## ordered In₀.₇₅Ga₀.₂₅As (Pmm2, No. 25)
DFT (PBEsol) results
remark: without LO-TO splitting
highest optical phonon frequency at Γ: 241 1/cm

## Rb2Cd2F4BrCl (I4mm), at 1 GPa
DFT (PBEsol) results
remark: without LO-TO splitting
highest optical phonon frequency at Γ: 424 1/cm

## Cs₂PbSb₂ (Ibam, No. 72)
HSE06 hybrid DFT results
remark: without LO-TO splitting
highest optical phonon frequency at Γ: 151 1/cm

## Mg₄Zn₂In (R3̄m, No. 166)
PET-MAD-S 1.6 (machine-learned potential) results
remark: without LO-TO splitting
highest optical phonon frequency at Γ: 250 1/cm

## Ba₃As₂P₄N₈O₆ (P1̄, No. 2)
DFT (PBEsol) results
remark: without LO-TO splitting
highest optical phonon frequency at Γ: 1152 1/cm

## Rh2PdAuNi4Ge4 (I4mm), +0.8% biaxial strain in the (001) plane
r2SCAN meta-GGA results
remark: without LO-TO splitting
highest optical phonon frequency at Γ: 305 1/cm

## Co₂AlGe₂ (P3̄m1, No. 164), +2% biaxial (0001) strain at constant perpendicular cell length
DFT (PBEsol) results
remark: without LO-TO splitting
highest optical phonon frequency at Γ: 329 1/cm

## N (C2/c, No. 15), under 2 GPa pressure
HSE06+D3(BJ) results
remark: without LO-TO splitting
highest optical phonon frequency at Γ: 2563 1/cm
experimental value: N2 (Pa-3) at ambient pressure: highest zone-centre phonon 2328 cm⁻¹ (Raman)

## AuBS₂ (I4̄2d, No. 122)
r²SCAN+D3(BJ) results
remark: without LO-TO splitting
highest optical phonon frequency at Γ: 631 1/cm

## AlSb (F4̄3m, No. 216), -3.6% biaxial (001) strain at constant perpendicular cell length
r2SCAN meta-GGA results
remark: without LO-TO splitting
highest optical phonon frequency at Γ: 346 1/cm
experimental value: unstrained AlSb (F-43m): highest zone-centre phonon 319 cm⁻¹ (infrared reststrahlen reflectivity)

## Cs3NaS (Pm-3m)
DFT (PBEsol) results
remark: without LO-TO splitting
highest optical phonon frequency at Γ: 119 1/cm

## CoPtCu₁₀ (C2/m, No. 12), under 6 GPa pressure
MACE-MPA-0 (machine-learned potential) results
remark: without LO-TO splitting
highest optical phonon frequency at Γ: 262 1/cm